Calculations on Cs₂NaGdH₂F₄ (P3̄m1) with HSE06 yield an atomic volume of 20 Å3/atom.
With r2SCAN, we obtain for RbYSiS4 (P21) a shear modulus μ of 16 GPa and a modulus of elasticity in tension of 39 GPa.
Calculations on Mn₂CoAl (F4̄3m) with r2SCAN yield a crystallographic density D_x of 6.54 g/cm3, an E_hull (compound itself excluded from the hull) of 29 meV/atom, an atomization energy per atom of 3.98 eV/atom and a D(E_F) of 0.22 per eV per atom.
Calculations on the (112̄) facet of Sn₂OI₂ (C2/m) with HSE06, with the vacuum from r2SCAN+rVV10 yield a hybrid-functional (HSE06) electron affinity at the most stable facet of 3.29 eV.
With band alignment (HSE06, as a correction to r2SCAN), we obtain for the (010) facet of ScHfTaO₆ (Pbcn) (against: SiC) (remark: from the mean of two faces 0.5 eV apart; about 0.4 eV less on a face of like energy) a minimum band offset relative to cubic SiC at the most stable surface (HSE06) of 1.45 eV.
Calculations on Sr₁₆Ca₇NiTiW₇O₄₈ (P1) with r2SCANh yield an atomic volume of 14 Å3/atom.
With r2SCAN+rVV10, we obtain for copper indium diselenide (Pmc2₁) an atomic volume of 24 Å3/atom. In experiments on CuInSe2 (I-42d), the volume is 24.30 Å³/atom (293 K, diffraction).
Calculations on RbIn₄As₃S₂ (P4̄m2) (elements: metals) with r2SCAN+rVV10 yield a lowest E_f (antisite pair) of 2.98 eV.
Calculations on Hg₂GeTe₂Se₂ (C2) with r2SCAN+rVV10 yield an E_form of -0.2 eV/atom.
Calculations on the (110) facet of TlSe-type thallium indium diselenide with r2SCAN (remark: may be polar) yield a specific surface energy of 0.6 J/m2.
Calculations on NdFeSi (P4/nmm) (compare: mixture) with BEEF-vdW yield an E_f (BEEF-vdW) of -0.519 eV/atom, a σ(ΔE_f) over the BEEF-vdW ensemble of 0.089 eV/atom, an ensemble error estimate for the energy with respect to the mixture of competing phases of 29 meV/atom and a share of ensemble functionals that energetically favor it over the mixture of competing phases of 77 %.
With r2SCAN, we obtain for V₄Si₅As₃ (P4mm) a crystallographic density D_x of 5.60 g/cm3, an E_hull (compound itself excluded from the hull) of 51 meV/atom, an atomization energy per atom of 4.63 eV/atom and a D(E_F) of 0.35 per eV per atom.
Calculations on SrAg₇FeV₇F₄₈ (C2/m) with r2SCANh (remark: the magnetic order is undecided) yield a largest atom-resolved magnetic moment of 3.35 Bohr magnetons and a saturation magnetic polarisation J_s of 0.05 T.
With r2SCAN with independent particles and HSE06's gap, where absorption reaches 1 per μm, we obtain for K₄TiSiAs₄ (I222) (gap: HSE06, wavelength: 589, thickness: 500) (remark: 0.41 eV above the gap) a photon energy at α = 1 × 10⁴ cm⁻¹ of 1.86 eV.
Calculations on Ge₅O(AsO₄)₆ (R3̄) with r2SCAN+rVV10 yield a compression modulus of 65 GPa.
Calculations on TaNbSi (Fmmm) with r2SCAN yield an E_form of -0.6 eV/atom.